First-principles data

Within PBEsol+DMFT at 300 K with a fixed double counting, ZnNi2Co (Fm-3m) (double counting: fixed, kelvin: 300) is found to have a magnetic-ion PDOS normalized to the total DOS at the poorer DMFT gap edge (0 when the gap is absent or determined by a wide band) of 0.00 %. suolunite (Ca2Si2O5(OH)2·H2O) was studied in r2SCAN, where its mean atomic volume equals 10 Å³ per atom. When it is measured, the volume is 10.29 Å³/atom (diffraction). InGaS3 (Cmc21) (gap: G0W0, wavelength: 589, thickness: 500) was studied in r2SCAN, where its calculated Kane energy parameter of the lowest vertical band-to-band transition equals 2.79 eV. Within r2SCAN, Be7C2N2 (P-4m2) is found to have a magnetic moment per atom of 0.0 μ_B/atom. CuOHBr (I4/mmm) was studied in r²SCAN+rVV10, where its ρ equals 5.32 g cm⁻³, its signed distance to the hull of all other phases (positive above) equals 251 meV per atom, its cohesive energy (E_coh) equals 3.21 eV per atom and its total DOS at the Fermi energy equals 0.50 per eV per atom. Within r2SCAN, Co2PdPt (P-6m2) is found to have a mean atomic volume of 13 Å³ per atom. Ag2GaBO4 (Cmc21) was studied in r2SCAN, where its magnetic moment per atom equals 0.0 μ_B/atom. AlCo2LaO5 (P1) was studied in r²SCAN+U, where its largest atomic magnetic moment equals 2.60 μ_B, its saturation magnetization equals 0.09 T and its energy of the lowest non-ferromagnetic order relative to the ferromagnetic state equals -45 meV per magnetic atom. Within r²SCAN+rVV10, CoMn3Sb5 (P63/mmc) is found to have a heat of formation of -0.2 eV per atom. MnLa2BaO6 (F-43m) was studied in r²SCAN+U, where its mean atomic volume equals 15 Å³ per atom. Within r2SCAN, the (311) Fe3Mn surface (Fm-3m) is found to have a γ_surf of 2.2 J/m2. Within HSE06, Bi2CuGaO6 (R3) is found to have a largest atomic magnetic moment of 1.08 μ_B, a saturation magnetization of 0.00 T and an energy of the lowest non-ferromagnetic order relative to the ferromagnetic state of -11.9 meV per magnetic atom. brannerite-type MgV2O6 (C2/m) was studied in r2SCAN, where its magnetic moment per atom equals 0.0 μ_B/atom. Within DD-RSH-CAM with spin-orbit coupling, cubic Y2O3 (Ia-3) is found to have a calculated excess of the smallest direct bandgap over the fundamental bandgap at the DD-RSH-CAM level of 0.03 eV. CoLa (I41/amd) was studied in r2SCAN, where its calculated band-gap energy equals 0.0 eV. Hf7ZrO16 (P1) was studied in PBE0, where its calculated SOC-corrected band gap equals 6.67 eV, its ρ equals 9.90 g cm⁻³ and its signed distance to the hull of all other phases (positive above) equals 23 meV per atom. Within r2SCAN, Al20Co3Fe5 (Amm2) is found to have a mean atomic volume of 14 Å³ per atom. Within r2SCAN, manganese monoarsenide (MnAs) (P63/mmc) is found to have a magnetic moment per atom of 2.0 μ_B/atom. As measured, MnAs (phase not stated) has a saturation moment per atom of 1.7 μB (extrapolated to 50 at.% As and 0 K). Within r2SCAN, TaMnAl (Imma) is found to have a ρ of 9.74 g cm⁻³, a signed distance to the hull of all other phases (positive above) of -23 meV per atom, a cohesive energy (E_coh) of 5.22 eV per atom and a total DOS at the Fermi energy of 0.24 per eV per atom. Zr2CaCN2 (P-3m1) was studied in r2SCAN, where its modulus of rigidity (G) equals 145 GPa and its elastic modulus (E) equals 347 GPa. RuNaO2F2 (P-421m) was studied in HSE06, where its calculated band-gap energy equals 1.6 eV. The (01-11) surface of Fe2Co3Ge (P-3m1) was studied in r2SCAN, where its γ_surf equals 2.4 J/m2. Within r²SCAN+U, WTc2O6 (P42/mnm) (no spin) is found to have a bulk modulus of 294 GPa. Within r²SCAN+rVV10, Cu5SeS4 (C2/m) is found to have a mean atomic volume of 17 Å³ per atom. Within r²SCAN+rVV10, RhAuGe2S6 (Pm) is found to have a calculated min. direct gap of 0.84 eV. Within r2SCAN, HgAg5Ti (P4mm) is found to have a ρ of 10.57 g cm⁻³, a signed distance to the hull of all other phases (positive above) of 8 meV per atom, a cohesive energy (E_coh) of 2.81 eV per atom and a total DOS at the Fermi energy of 0.38 per eV per atom. Fe5Pd (P4/mmm) was studied in r2SCAN (remark: the magnetic order is undecided), where its largest atomic magnetic moment equals 3.42 μ_B, its saturation magnetization equals 2.19 T, its magnitude of the spin polarization at the Fermi level equals 64 % and its energy of the lowest non-ferromagnetic order relative to the ferromagnetic state equals 1 meV per magnetic atom. Within r²SCAN+rVV10, RuCo2Sb4 (Pc) is found to have a magnetic moment per atom of 0.0 μ_B/atom. FeMgCa2Si4O12 (C2) was studied in r²SCAN+U, where its largest atomic magnetic moment equals 3.47 μ_B, its saturation magnetization equals 0.00 T and its energy of the lowest non-ferromagnetic order relative to the ferromagnetic state equals -1 meV per magnetic atom. Within r2SCAN, Al2CaP2Te (R3m) is found to have a bulk modulus of 65 GPa. ZnFe2W (Fm-3m) was studied in r2SCAN, where its ρ equals 11.57 g cm⁻³, its signed distance to the hull of all other phases (positive above) equals 134 meV per atom, its cohesive energy (E_coh) equals 4.57 eV per atom and its total DOS at the Fermi energy equals 0.28 per eV per atom. Within r2SCAN, Ir4B (Pmmn) is found to have a ρ of 19.69 g cm⁻³, a signed distance to the hull of all other phases (positive above) of 69 meV per atom, a cohesive energy (E_coh) of 6.99 eV per atom and a total DOS at the Fermi energy of 0.70 per eV per atom.